Simulation summary

Boltzmann equation in PET-OMat, on a structure that the potential relaxed and DFT didn't predicts that CeHf2O6 in C2/m (temperature: 300) has a relative coherence contribution to the lattice thermal conductivity at room temperature (BTE, machine-learned potential) of 7.15 %, a four-phonon scattering fraction for heat-carrying phonons at room temperature (BTE, MLIP) of 7.0 %, a thermal-conductivity-weighted median phonon mean free path at room temperature from the BTE with a machine-learning interatomic potential of 23.6 nm, a κ_L along a at room temperature (MLIP, BTE) of 4.61 W/(m K), a κ_lat along the b axis at room temperature from the phonon Boltzmann equation with a machine-learned potential of 6.58 W/(m K) and a c-axis κ_lat at room temperature from Boltzmann transport with a machine-learned force field of 4.75 W/(m K). Boltzmann equation in PET-MAD, on a structure that the potential relaxed and DFT didn't gives ZrSnO4 in P2/m (temperature: 300, grain: 20) a relative coherence contribution to the lattice thermal conductivity at room temperature (BTE, machine-learned potential) of 3.74 %, a four-phonon scattering fraction for heat-carrying phonons at room temperature (BTE, MLIP) of 4.7 %, a thermal-conductivity-weighted median phonon mean free path at room temperature from the BTE with a machine-learning interatomic potential of 43.0 nm, a κ_L along a at room temperature (MLIP, BTE) of 15.97 W/(m K), a κ_lat along the b axis at room temperature from the phonon Boltzmann equation with a machine-learned potential of 22.88 W/(m K) and a c-axis κ_lat at room temperature from Boltzmann transport with a machine-learned force field of 18.34 W/(m K). Boltzmann equation in PET-MAD, on a structure that the potential relaxed and DFT didn't predicts that K3NiH4Cl in P4/nmm (temperature: 300) has a relative coherence contribution to the lattice thermal conductivity at room temperature (BTE, machine-learned potential) of 18.00 %, a four-phonon scattering fraction for heat-carrying phonons at room temperature (BTE, MLIP) of 17.0 %, a thermal-conductivity-weighted median phonon mean free path at room temperature from the BTE with a machine-learning interatomic potential of 6.3 nm, a κ_L along a at room temperature (MLIP, BTE) of 1.48 W/(m K), a κ_lat along the b axis at room temperature from the phonon Boltzmann equation with a machine-learned potential of 1.48 W/(m K) and a c-axis κ_lat at room temperature from Boltzmann transport with a machine-learned force field of 1.13 W/(m K). Boltzmann equation in PET-MAD, on a structure that the potential relaxed and DFT didn't gives LaMgAsO in P4/nmm (temperature: 300) a relative coherence contribution to the lattice thermal conductivity at room temperature (BTE, machine-learned potential) of 1.33 %, a four-phonon scattering fraction for heat-carrying phonons at room temperature (BTE, MLIP) of 7.3 %, a thermal-conductivity-weighted median phonon mean free path at room temperature from the BTE with a machine-learning interatomic potential of 30.3 nm, a κ_L along a at room temperature (MLIP, BTE) of 12.32 W/(m K), a κ_lat along the b axis at room temperature from the phonon Boltzmann equation with a machine-learned potential of 12.32 W/(m K) and a c-axis κ_lat at room temperature from Boltzmann transport with a machine-learned force field of 3.45 W/(m K). Boltzmann equation in PET-MAD, on a structure that the potential relaxed and DFT didn't gives Li3Hf4Ni4In3Pb in R3m (temperature: 300) a relative coherence contribution to the lattice thermal conductivity at room temperature (BTE, machine-learned potential) of 6.43 %, a four-phonon scattering fraction for heat-carrying phonons at room temperature (BTE, MLIP) of 6.8 %, a thermal-conductivity-weighted median phonon mean free path at room temperature from the BTE with a machine-learning interatomic potential of 30.4 nm, a κ_L along a at room temperature (MLIP, BTE) of 2.86 W/(m K), a κ_lat along the b axis at room temperature from the phonon Boltzmann equation with a machine-learned potential of 2.86 W/(m K) and a c-axis κ_lat at room temperature from Boltzmann transport with a machine-learned force field of 2.70 W/(m K). Boltzmann equation in PET-MAD, on a structure that the potential relaxed and DFT didn't predicts that Cs4TlPb2BiO6 in P2_1 (temperature: 300) has a relative coherence contribution to the lattice thermal conductivity at room temperature (BTE, machine-learned potential) of 31.07 %, a four-phonon scattering fraction for heat-carrying phonons at room temperature (BTE, MLIP) of 11.6 %, a thermal-conductivity-weighted median phonon mean free path at room temperature from the BTE with a machine-learning interatomic potential of 18.9 nm, a κ_L along a at room temperature (MLIP, BTE) of 0.60 W/(m K), a κ_lat along the b axis at room temperature from the phonon Boltzmann equation with a machine-learned potential of 0.66 W/(m K) and a c-axis κ_lat at room temperature from Boltzmann transport with a machine-learned force field of 0.53 W/(m K). Boltzmann equation in PET-MAD, on a structure that the potential relaxed and DFT didn't predicts that HgSbO3 in P41212 (temperature: 300) has a relative coherence contribution to the lattice thermal conductivity at room temperature (BTE, machine-learned potential) of 48.44 %, a four-phonon scattering fraction for heat-carrying phonons at room temperature (BTE, MLIP) of 10.2 %, a thermal-conductivity-weighted median phonon mean free path at room temperature from the BTE with a machine-learning interatomic potential of 2.3 nm, a κ_L along a at room temperature (MLIP, BTE) of 0.96 W/(m K), a κ_lat along the b axis at room temperature from the phonon Boltzmann equation with a machine-learned potential of 0.96 W/(m K) and a c-axis κ_lat at room temperature from Boltzmann transport with a machine-learned force field of 1.21 W/(m K). Boltzmann equation in PET-MAD, on a structure that the potential relaxed and DFT didn't predicts that magnesium bismuthate in P4_2/mnm (temperature: 300, grain: 50) has a relative coherence contribution to the lattice thermal conductivity at room temperature (BTE, machine-learned potential) of 1.83 %, a four-phonon scattering fraction for heat-carrying phonons at room temperature (BTE, MLIP) of 6.0 %, a thermal-conductivity-weighted median phonon mean free path at room temperature from the BTE with a machine-learning interatomic potential of 82.0 nm, a κ_L along a at room temperature (MLIP, BTE) of 13.66 W/(m K), a κ_lat along the b axis at room temperature from the phonon Boltzmann equation with a machine-learned potential of 13.66 W/(m K) and a c-axis κ_lat at room temperature from Boltzmann transport with a machine-learned force field of 12.24 W/(m K). Boltzmann equation in PET-MAD, on a structure that the potential relaxed and DFT didn't gives CaCo2O4 in P21/m (temperature: 300) a relative coherence contribution to the lattice thermal conductivity at room temperature (BTE, machine-learned potential) of 1.19 %, a four-phonon scattering fraction for heat-carrying phonons at room temperature (BTE, MLIP) of 3.8 %, a thermal-conductivity-weighted median phonon mean free path at room temperature from the BTE with a machine-learning interatomic potential of 42.3 nm, a κ_L along a at room temperature (MLIP, BTE) of 34.80 W/(m K), a κ_lat along the b axis at room temperature from the phonon Boltzmann equation with a machine-learned potential of 32.12 W/(m K) and a c-axis κ_lat at room temperature from Boltzmann transport with a machine-learned force field of 14.40 W/(m K). Boltzmann equation in PET-MAD, on a structure that the potential relaxed and DFT didn't gives sodium aurate in C2/m (temperature: 300) a relative coherence contribution to the lattice thermal conductivity at room temperature (BTE, machine-learned potential) of 1.17 %, a four-phonon scattering fraction for heat-carrying phonons at room temperature (BTE, MLIP) of 10.9 %, a thermal-conductivity-weighted median phonon mean free path at room temperature from the BTE with a machine-learning interatomic potential of 34.8 nm, a κ_L along a at room temperature (MLIP, BTE) of 3.25 W/(m K), a κ_lat along the b axis at room temperature from the phonon Boltzmann equation with a machine-learned potential of 37.98 W/(m K) and a c-axis κ_lat at room temperature from Boltzmann transport with a machine-learned force field of 5.18 W/(m K). Boltzmann equation in PET-MAD, on a structure that the potential relaxed and DFT didn't predicts that calcium metavanadate in Pbcn (temperature: 300) has a relative coherence contribution to the lattice thermal conductivity at room temperature (BTE, machine-learned potential) of 34.81 %, a four-phonon scattering fraction for heat-carrying phonons at room temperature (BTE, MLIP) of 28.6 %, a thermal-conductivity-weighted median phonon mean free path at room temperature from the BTE with a machine-learning interatomic potential of 2.4 nm, a κ_L along a at room temperature (MLIP, BTE) of 0.84 W/(m K), a κ_lat along the b axis at room temperature from the phonon Boltzmann equation with a machine-learned potential of 0.93 W/(m K) and a c-axis κ_lat at room temperature from Boltzmann transport with a machine-learned force field of 2.78 W/(m K). Boltzmann equation in PET-MAD, on a structure that the potential relaxed and DFT didn't gives CaSn2N2 in R-3m (temperature: 300) a relative coherence contribution to the lattice thermal conductivity at room temperature (BTE, machine-learned potential) of 1.65 %, a four-phonon scattering fraction for heat-carrying phonons at room temperature (BTE, MLIP) of 5.1 %, a thermal-conductivity-weighted median phonon mean free path at room temperature from the BTE with a machine-learning interatomic potential of 26.1 nm, a κ_L along a at room temperature (MLIP, BTE) of 12.07 W/(m K), a κ_lat along the b axis at room temperature from the phonon Boltzmann equation with a machine-learned potential of 12.07 W/(m K) and a c-axis κ_lat at room temperature from Boltzmann transport with a machine-learned force field of 3.80 W/(m K). Experimentally, SnSe2 (P-3m1) has a thermal conductivity of 6.9 W/(m K) (single crystal, in the basal plane, 300 K, laser flash) and a thermal conductivity of 0.9 W/(m K) (single crystal, along c, 300 K, laser flash). Boltzmann equation in PET-MAD, on a structure that the potential relaxed and DFT didn't predicts that tin(IV) selenide in Fd-3m (temperature: 300) has a relative coherence contribution to the lattice thermal conductivity at room temperature (BTE, machine-learned potential) of 7.00 %, a four-phonon scattering fraction for heat-carrying phonons at room temperature (BTE, MLIP) of 4.0 %, a thermal-conductivity-weighted median phonon mean free path at room temperature from the BTE with a machine-learning interatomic potential of 54.3 nm, a κ_L along a at room temperature (MLIP, BTE) of 3.58 W/(m K), a κ_lat along the b axis at room temperature from the phonon Boltzmann equation with a machine-learned potential of 3.58 W/(m K) and a c-axis κ_lat at room temperature from Boltzmann transport with a machine-learned force field of 3.58 W/(m K). Boltzmann equation in PET-MAD, on a structure that the potential relaxed and DFT didn't predicts that SnSi4 in R-3m (temperature: 300) has a relative coherence contribution to the lattice thermal conductivity at room temperature (BTE, machine-learned potential) of 0.53 %, a four-phonon scattering fraction for heat-carrying phonons at room temperature (BTE, MLIP) of 12.0 %, a thermal-conductivity-weighted median phonon mean free path at room temperature from the BTE with a machine-learning interatomic potential of 81.7 nm, a κ_L along a at room temperature (MLIP, BTE) of 39.33 W/(m K), a κ_lat along the b axis at room temperature from the phonon Boltzmann equation with a machine-learned potential of 39.33 W/(m K) and a c-axis κ_lat at room temperature from Boltzmann transport with a machine-learned force field of 11.61 W/(m K). Boltzmann equation in PET-MAD, on a structure that the potential relaxed and DFT didn't predicts that HfTa4Ir4AuGaGe4 in I-4 (temperature: 300) has a relative coherence contribution to the lattice thermal conductivity at room temperature (BTE, machine-learned potential) of 1.16 %, a four-phonon scattering fraction for heat-carrying phonons at room temperature (BTE, MLIP) of 3.0 %, a thermal-conductivity-weighted median phonon mean free path at room temperature from the BTE with a machine-learning interatomic potential of 82.9 nm, a κ_L along a at room temperature (MLIP, BTE) of 11.12 W/(m K), a κ_lat along the b axis at room temperature from the phonon Boltzmann equation with a machine-learned potential of 11.12 W/(m K) and a c-axis κ_lat at room temperature from Boltzmann transport with a machine-learned force field of 12.20 W/(m K). Boltzmann equation in PET-MAD, on a structure that the potential relaxed and DFT didn't gives MgZr2Ge2B2O12 in C2 (temperature: 300) a relative coherence contribution to the lattice thermal conductivity at room temperature (BTE, machine-learned potential) of 6.52 %, a four-phonon scattering fraction for heat-carrying phonons at room temperature (BTE, MLIP) of 2.7 %, a thermal-conductivity-weighted median phonon mean free path at room temperature from the BTE with a machine-learning interatomic potential of 32.4 nm, a κ_L along a at room temperature (MLIP, BTE) of 6.88 W/(m K), a κ_lat along the b axis at room temperature from the phonon Boltzmann equation with a machine-learned potential of 6.15 W/(m K) and a c-axis κ_lat at room temperature from Boltzmann transport with a machine-learned force field of 6.63 W/(m K). Boltzmann equation in PET-MAD, on a structure that the potential relaxed and DFT didn't predicts that K2MgSn in P6_3/mmc (temperature: 300) has a relative coherence contribution to the lattice thermal conductivity at room temperature (BTE, machine-learned potential) of 4.51 %, a four-phonon scattering fraction for heat-carrying phonons at room temperature (BTE, MLIP) of 11.2 %, a thermal-conductivity-weighted median phonon mean free path at room temperature from the BTE with a machine-learning interatomic potential of 25.6 nm, a κ_L along a at room temperature (MLIP, BTE) of 2.25 W/(m K), a κ_lat along the b axis at room temperature from the phonon Boltzmann equation with a machine-learned potential of 2.25 W/(m K) and a c-axis κ_lat at room temperature from Boltzmann transport with a machine-learned force field of 1.30 W/(m K). Boltzmann equation in PET-MAD, on a structure that the potential relaxed and DFT didn't predicts that CdZnO2 in P-4m2 (temperature: 300) has a relative coherence contribution to the lattice thermal conductivity at room temperature (BTE, machine-learned potential) of 0.55 %, a four-phonon scattering fraction for heat-carrying phonons at room temperature (BTE, MLIP) of 12.4 %, a thermal-conductivity-weighted median phonon mean free path at room temperature from the BTE with a machine-learning interatomic potential of 51.2 nm, a κ_L along a at room temperature (MLIP, BTE) of 22.34 W/(m K), a κ_lat along the b axis at room temperature from the phonon Boltzmann equation with a machine-learned potential of 22.34 W/(m K) and a c-axis κ_lat at room temperature from Boltzmann transport with a machine-learned force field of 13.80 W/(m K). Boltzmann equation in PET-MAD, on a structure that the potential relaxed and DFT didn't predicts that ZnBeTe2 in P-4m2 (temperature: 300) has a relative coherence contribution to the lattice thermal conductivity at room temperature (BTE, machine-learned potential) of 0.41 %, a four-phonon scattering fraction for heat-carrying phonons at room temperature (BTE, MLIP) of 9.4 %, a thermal-conductivity-weighted median phonon mean free path at room temperature from the BTE with a machine-learning interatomic potential of 339.4 nm, a κ_L along a at room temperature (MLIP, BTE) of 22.51 W/(m K), a κ_lat along the b axis at room temperature from the phonon Boltzmann equation with a machine-learned potential of 22.51 W/(m K) and a c-axis κ_lat at room temperature from Boltzmann transport with a machine-learned force field of 15.64 W/(m K). Boltzmann equation in PET-MAD, on a structure that the potential relaxed and DFT didn't predicts that TlMgBO3 in P2_13 (temperature: 300) has a relative coherence contribution to the lattice thermal conductivity at room temperature (BTE, machine-learned potential) of 28.35 %, a four-phonon scattering fraction for heat-carrying phonons at room temperature (BTE, MLIP) of 15.2 %, a thermal-conductivity-weighted median phonon mean free path at room temperature from the BTE with a machine-learning interatomic potential of 20.7 nm, a κ_L along a at room temperature (MLIP, BTE) of 1.24 W/(m K), a κ_lat along the b axis at room temperature from the phonon Boltzmann equation with a machine-learned potential of 1.24 W/(m K) and a c-axis κ_lat at room temperature from Boltzmann transport with a machine-learned force field of 1.24 W/(m K). Boltzmann equation in PET-OMat, on a structure that the potential relaxed and DFT didn't gives MgNiO2 in P4/mmm (temperature: 300, grain: 20) a relative coherence contribution to the lattice thermal conductivity at room temperature (BTE, machine-learned potential) of 1.08 %, a four-phonon scattering fraction for heat-carrying phonons at room temperature (BTE, MLIP) of 8.2 %, a thermal-conductivity-weighted median phonon mean free path at room temperature from the BTE with a machine-learning interatomic potential of 194.2 nm, a κ_L along a at room temperature (MLIP, BTE) of 32.85 W/(m K), a κ_lat along the b axis at room temperature from the phonon Boltzmann equation with a machine-learned potential of 32.85 W/(m K) and a c-axis κ_lat at room temperature from Boltzmann transport with a machine-learned force field of 30.16 W/(m K). Boltzmann equation in PET-MAD, on a structure that the potential relaxed and DFT didn't gives CuBeF4 in C2/c (temperature: 300) a relative coherence contribution to the lattice thermal conductivity at room temperature (BTE, machine-learned potential) of 9.12 %, a four-phonon scattering fraction for heat-carrying phonons at room temperature (BTE, MLIP) of 10.4 %, a thermal-conductivity-weighted median phonon mean free path at room temperature from the BTE with a machine-learning interatomic potential of 16.1 nm, a κ_L along a at room temperature (MLIP, BTE) of 4.59 W/(m K), a κ_lat along the b axis at room temperature from the phonon Boltzmann equation with a machine-learned potential of 4.10 W/(m K) and a c-axis κ_lat at room temperature from Boltzmann transport with a machine-learned force field of 3.50 W/(m K). Boltzmann equation in PET-MAD, on a structure that the potential relaxed and DFT didn't gives gallium germanium telluride in R-3m (temperature: 300, grain: 50) a relative coherence contribution to the lattice thermal conductivity at room temperature (BTE, machine-learned potential) of 0.27 %, a four-phonon scattering fraction for heat-carrying phonons at room temperature (BTE, MLIP) of 7.6 %, a thermal-conductivity-weighted median phonon mean free path at room temperature from the BTE with a machine-learning interatomic potential of 140.3 nm, a κ_L along a at room temperature (MLIP, BTE) of 22.80 W/(m K), a κ_lat along the b axis at room temperature from the phonon Boltzmann equation with a machine-learned potential of 22.80 W/(m K) and a c-axis κ_lat at room temperature from Boltzmann transport with a machine-learned force field of 2.49 W/(m K). Boltzmann equation in PET-MAD, on a structure that the potential relaxed and DFT didn't predicts that LaZnPO in P4/nmm (temperature: 300) has a relative coherence contribution to the lattice thermal conductivity at room temperature (BTE, machine-learned potential) of 1.49 %, a four-phonon scattering fraction for heat-carrying phonons at room temperature (BTE, MLIP) of 6.8 %, a thermal-conductivity-weighted median phonon mean free path at room temperature from the BTE with a machine-learning interatomic potential of 27.6 nm, a κ_L along a at room temperature (MLIP, BTE) of 10.15 W/(m K), a κ_lat along the b axis at room temperature from the phonon Boltzmann equation with a machine-learned potential of 10.15 W/(m K) and a c-axis κ_lat at room temperature from Boltzmann transport with a machine-learned force field of 3.50 W/(m K). Boltzmann equation in PET-MAD, on a structure that the potential relaxed and DFT didn't gives Ba4Zn4Sn19 in I-43m (temperature: 300) a relative coherence contribution to the lattice thermal conductivity at room temperature (BTE, machine-learned potential) of 51.00 %, a four-phonon scattering fraction for heat-carrying phonons at room temperature (BTE, MLIP) of 25.0 %, a thermal-conductivity-weighted median phonon mean free path at room temperature from the BTE with a machine-learning interatomic potential of 1.9 nm, a κ_L along a at room temperature (MLIP, BTE) of 0.28 W/(m K), a κ_lat along the b axis at room temperature from the phonon Boltzmann equation with a machine-learned potential of 0.28 W/(m K) and a c-axis κ_lat at room temperature from Boltzmann transport with a machine-learned force field of 0.28 W/(m K). Boltzmann equation in PET-MAD, on a structure that the potential relaxed and DFT didn't gives Zn2W3O8 in P6_3mc (temperature: 300) a relative coherence contribution to the lattice thermal conductivity at room temperature (BTE, machine-learned potential) of 1.81 %, a four-phonon scattering fraction for heat-carrying phonons at room temperature (BTE, MLIP) of 4.7 %, a thermal-conductivity-weighted median phonon mean free path at room temperature from the BTE with a machine-learning interatomic potential of 74.1 nm, a κ_L along a at room temperature (MLIP, BTE) of 14.74 W/(m K), a κ_lat along the b axis at room temperature from the phonon Boltzmann equation with a machine-learned potential of 14.74 W/(m K) and a c-axis κ_lat at room temperature from Boltzmann transport with a machine-learned force field of 6.96 W/(m K). Boltzmann equation in PET-MAD, on a structure that the potential relaxed and DFT didn't gives Ag3Cu3Ta2Te8 in R3m (temperature: 300) a relative coherence contribution to the lattice thermal conductivity at room temperature (BTE, machine-learned potential) of 6.45 %, a four-phonon scattering fraction for heat-carrying phonons at room temperature (BTE, MLIP) of 26.8 %, a thermal-conductivity-weighted median phonon mean free path at room temperature from the BTE with a machine-learning interatomic potential of 48.6 nm, a κ_L along a at room temperature (MLIP, BTE) of 1.12 W/(m K), a κ_lat along the b axis at room temperature from the phonon Boltzmann equation with a machine-learned potential of 1.12 W/(m K) and a c-axis κ_lat at room temperature from Boltzmann transport with a machine-learned force field of 1.42 W/(m K). Experiment gives GaAs (F-43m) a thermal conductivity of 0.46 W/(cm K) (300 K) and a thermal conductivity of 46 W/(m K) (typical value). Boltzmann equation in PET-MAD, on a structure that the potential relaxed and DFT didn't gives zincblende gallium(III) arsenide in F-43m (temperature: 300) a relative coherence contribution to the lattice thermal conductivity at room temperature (BTE, machine-learned potential) of 0.55 %, a four-phonon scattering fraction for heat-carrying phonons at room temperature (BTE, MLIP) of 12.2 %, a thermal-conductivity-weighted median phonon mean free path at room temperature from the BTE with a machine-learning interatomic potential of 142.8 nm, a κ_L along a at room temperature (MLIP, BTE) of 36.43 W/(m K), a κ_lat along the b axis at room temperature from the phonon Boltzmann equation with a machine-learned potential of 36.43 W/(m K) and a c-axis κ_lat at room temperature from Boltzmann transport with a machine-learned force field of 36.43 W/(m K). Boltzmann equation in PET-MAD, on a structure that the potential relaxed and DFT didn't predicts that Ga5O3(BO3)3 in R-3c (temperature: 300) has a relative coherence contribution to the lattice thermal conductivity at room temperature (BTE, machine-learned potential) of 14.10 %, a four-phonon scattering fraction for heat-carrying phonons at room temperature (BTE, MLIP) of 11.1 %, a thermal-conductivity-weighted median phonon mean free path at room temperature from the BTE with a machine-learning interatomic potential of 27.5 nm, a κ_L along a at room temperature (MLIP, BTE) of 5.00 W/(m K), a κ_lat along the b axis at room temperature from the phonon Boltzmann equation with a machine-learned potential of 5.00 W/(m K) and a c-axis κ_lat at room temperature from Boltzmann transport with a machine-learned force field of 4.14 W/(m K). Boltzmann equation in PET-MAD, on a structure that the potential relaxed and DFT didn't predicts that Pb2Y2O7 in Fd-3m (temperature: 300, grain: 50) has a relative coherence contribution to the lattice thermal conductivity at room temperature (BTE, machine-learned potential) of 11.51 %, a four-phonon scattering fraction for heat-carrying phonons at room temperature (BTE, MLIP) of 4.9 %, a thermal-conductivity-weighted median phonon mean free path at room temperature from the BTE with a machine-learning interatomic potential of 46.4 nm, a κ_L along a at room temperature (MLIP, BTE) of 4.50 W/(m K), a κ_lat along the b axis at room temperature from the phonon Boltzmann equation with a machine-learned potential of 4.50 W/(m K) and a c-axis κ_lat at room temperature from Boltzmann transport with a machine-learned force field of 4.50 W/(m K). Boltzmann equation in PET-MAD, on a structure that the potential relaxed and DFT didn't gives yttrium borate in R-3c (temperature: 300) a relative coherence contribution to the lattice thermal conductivity at room temperature (BTE, machine-learned potential) of 5.46 %, a four-phonon scattering fraction for heat-carrying phonons at room temperature (BTE, MLIP) of 7.3 %, a thermal-conductivity-weighted median phonon mean free path at room temperature from the BTE with a machine-learning interatomic potential of 15.3 nm, a κ_L along a at room temperature (MLIP, BTE) of 6.70 W/(m K), a κ_lat along the b axis at room temperature from the phonon Boltzmann equation with a machine-learned potential of 6.70 W/(m K) and a c-axis κ_lat at room temperature from Boltzmann transport with a machine-learned force field of 7.31 W/(m K). Boltzmann equation in PET-MAD, on a structure that the potential relaxed and DFT didn't gives La3AsO3 in C2/m (temperature: 300) a relative coherence contribution to the lattice thermal conductivity at room temperature (BTE, machine-learned potential) of 5.70 %, a four-phonon scattering fraction for heat-carrying phonons at room temperature (BTE, MLIP) of 5.5 %, a thermal-conductivity-weighted median phonon mean free path at room temperature from the BTE with a machine-learning interatomic potential of 25.2 nm, a κ_L along a at room temperature (MLIP, BTE) of 3.14 W/(m K), a κ_lat along the b axis at room temperature from the phonon Boltzmann equation with a machine-learned potential of 6.13 W/(m K) and a c-axis κ_lat at room temperature from Boltzmann transport with a machine-learned force field of 2.42 W/(m K).